PBEsol run on GaSe (Fm-3m) finished: volume = 20 Å³/atom; vs measured: GaSe (P63/mmc): volume = 24.24 Å³/atom (diffraction)
BEEF-vdW run on CMn8N (#225) (remark: doubtful) finished: volume = 12 Å³/atom